Calculated properties

With DFT-PBEsol, we obtain for ordered Sr0.5Ca0.5O (No. 164) (P-3m1 order with 12% unlike pairs) an average volume per atom of 15 Å^3/atom.

With r²SCAN+D3(BJ)-ATM, we obtain for TiNb2Ru4Al (No. 166) (-2% biaxial strain in the (0001) plane) an average volume per atom of 14 Å^3/atom.

With DFT-r2SCAN, we obtain for Bi2Sn3Sb6 (No. 160) (at 2 GPa) an average volume per atom of 30 Å^3/atom.

With DFT-r2SCAN, we obtain for Al2PAs (P-4m2) an average volume per atom of 22 Å^3/atom.

Calculations on B4P3As (No. 160) with GFN1-xTB (tight binding) yield an average volume per atom of 12 Å^3/atom.

With r²SCAN+rVV10, we obtain for Zr3TaSe8 (R-3m) an average volume per atom of 25 Å^3/atom.

Calculations on LaPt2Al2 (No. 129) with DFT-PBEsol yield an average volume per atom of 19 Å^3/atom.

Calculations on rock-salt gallium mononitride (No. 225) (+0.75% biaxial strain in the (110) plane) with GFN1-xTB (tight binding) yield an average volume per atom of 11 Å^3/atom. Experiment gives unstrained GaN (P63mc) a volume of 11.52 Å³/atom (diffraction).

With DFT-PBEsol, we obtain for Ti4PtNiAl6 (No. 44) an average volume per atom of 15 Å^3/atom.

Calculations on ZnBeSeTe (P3m1) with DFT-PBEsol yield an average volume per atom of 22 Å^3/atom.

With DFT-r2SCAN, we obtain for CoNi3Ge2 (No. 99) (+2.4% biaxial strain in the (001) plane) an average volume per atom of 12 Å^3/atom.

With PET-OMat-S (machine-learned potential), we obtain for CrPt5 (No. 123) an average volume per atom of 15 Å^3/atom.

With MACE-MPA-0 (machine-learned potential), we obtain for NiCrF5 (C2/c) an average volume per atom of 13 Å^3/atom.

Calculations on Ca2HfBiO6 (R3) (+1% uniaxial strain along [1-100]) with DFT-PBEsol yield an average volume per atom of 14 Å^3/atom.

Calculations on MgZrPdHg (No. 216) with DFT-HSE06 yield an average volume per atom of 19 Å^3/atom.

Calculations on TaCoSe2 (No. 14) (at 6 GPa) with rev-vdW-DF2 yield an average volume per atom of 17 Å^3/atom.

With HISS, we obtain for RhCo3Ni2Cu6 (I4/mmm) (remark: doubtful) an average volume per atom of 12 Å^3/atom.

With PET-OMat-S (machine-learned potential), we obtain for Cd2Hg2ZnSe3S2 (Cm) (+2% biaxial strain in the (100) plane) an average volume per atom of 28 Å^3/atom.

With DFT-PBEsol, we obtain for La4Ti3O12 (R-3) (at 12 GPa) an average volume per atom of 11 Å^3/atom. In the lab, La4Ti3O12 (R-3) at ambient pressure shows a volume of 12.33 Å³/atom (diffraction).

Calculations on AgSnBi (No. 216) with DFT-PBEsol yield an average volume per atom of 27 Å^3/atom.

With PET-OMat-S (machine-learned potential), we obtain for NbMoRuCo3 (No. 160) an average volume per atom of 13 Å^3/atom.

With DFT-PBEsol, we obtain for TiSi (titanium monosilicide) (No. 65) an average volume per atom of 14 Å^3/atom.

With PET-OMat-S (machine-learned potential), we obtain for Ag2HgGeSe2Te2 (P1) (P1 order with 50% unlike pairs) an average volume per atom of 31 Å^3/atom.

Calculations on Zr3S4Te2 (No. 12) with rVV10 yield an average volume per atom of 27 Å^3/atom.